{"formula": "Ba-Ir compound BaIr", "sg": "P63/mmc, no. 194", "case": "(11-20) slab, slab thickness = 7.9 Å", "xc": "PBEsol", "surface energy [J/m²]": 0.87}
{"formula": "manganese sulfide MnS", "sg": "I-4m2, no. 119", "case": "Cr substituting for Mn, sublattice concentration 1/16", "xc": "HSE06", "remark": "doubtful", "theoretical widest gap near the Fermi level [eV]": 2.055}
{"formula": "Hf2NiP", "sg": "P21/m", "case": "(010) surface, 7.1 Å film", "xc": "HSE06", "theoretical band gap [eV]": 0.00}
{"formula": "ZrTiSn", "case": "(001) film, about 8 Å thick (on the ordered crystal's own axes), with Pb for the outermost Sn", "xc": "r2SCAN", "work function [eV]": 3.32}
{"formula": "HFeO2", "sg": "P1, no. 1", "xc": "TASK", "largest spin moment on one atom [μB]": 4.193, "measured": "HFeO2 (Pnma): ordered moment = 3.64 μB (for Fe, at 65 K, by neutron diffraction, on a powder)"}
{"formula": "Tl2MnBrCl5", "sg": "I4mm", "xc": "HSE06", "largest spin moment on one atom [μB]": 3.243}
{"formula": "Ca-Sc-Ti-Pt compound CaScTiPt2", "sg": "I-4m2, no. 119", "xc": "r2SCAN+SOC", "density of states within about 0.4 eV of the Fermi level [states/eV per atom]": 0.707}
{"formula": "LaCuNiGe2", "sg": "P4/nmm", "case": "(100) surface, 8.4 Å film", "xc": "LDA", "work function [eV]": 4.17}
{"formula": "barium gallium oxide BaGa4O7", "sg": "Pmn21, no. 31", "xc": "HSE06", "lattice constant a [Å]": 13.27, "lattice constant b [Å]": 5.307, "lattice constant c [Å]": 5.052}
{"formula": "Sr-Ni-Sn compound SrNiSn3", "sg": "I4mm, no. 107", "case": "Ca substituting for Sr, sublattice concentration 1/5", "xc": "PBEsol", "density of states within about 0.4 eV of the Fermi level [states/eV per atom]": 0.352}
{"formula": "UPS", "sg": "P4/nmm, no. 129", "case": "(100) slab, slab thickness = 3.7 Å", "xc": "PBEsol+SOC", "surface energy [J/m²]": 1.22}
{"formula": "Ti5C4N", "sg": "R-3m, no. 166", "xc": "HSE06", "density of states within about 0.4 eV of the Fermi level [states/eV per atom]": 0.155}
{"formula": "Cu4Bi4Hf2O8Se3S", "sg": "Amm2, no. 38", "xc": "SevenNet-l3i5 (machine-learned potential)", "remark": "doubtful: the cell and its end members may not have kept one structure", "energy of mixing from Cu2Bi2HfO4Se2 and Cu2Bi2HfO4S2 in the I4/mmm structure [meV/atom]": 0.237}
{"formula": "Ca2RhPd3Ge4", "sg": "P-4m2", "xc": "HSE06", "bulk modulus [GPa]": 106}
{"formula": "magnesium zinc oxide MgZn5O6", "sg": "P-4m2, no. 115", "case": "neutral vacancy on the Mg sublattice, 48-site supercell", "xc": "vdW-DF2", "remark": "doubtful: the moment doesn't fit the electron count, so bands are partly filled on this k-mesh", "theoretical widest gap near the Fermi level [eV]": 0.960, "theoretical gap between filled and empty levels [eV]": 0.000}
{"formula": "IrRhGa8Al2", "sg": "I422", "xc": "HSE06", "bulk modulus [GPa]": 105}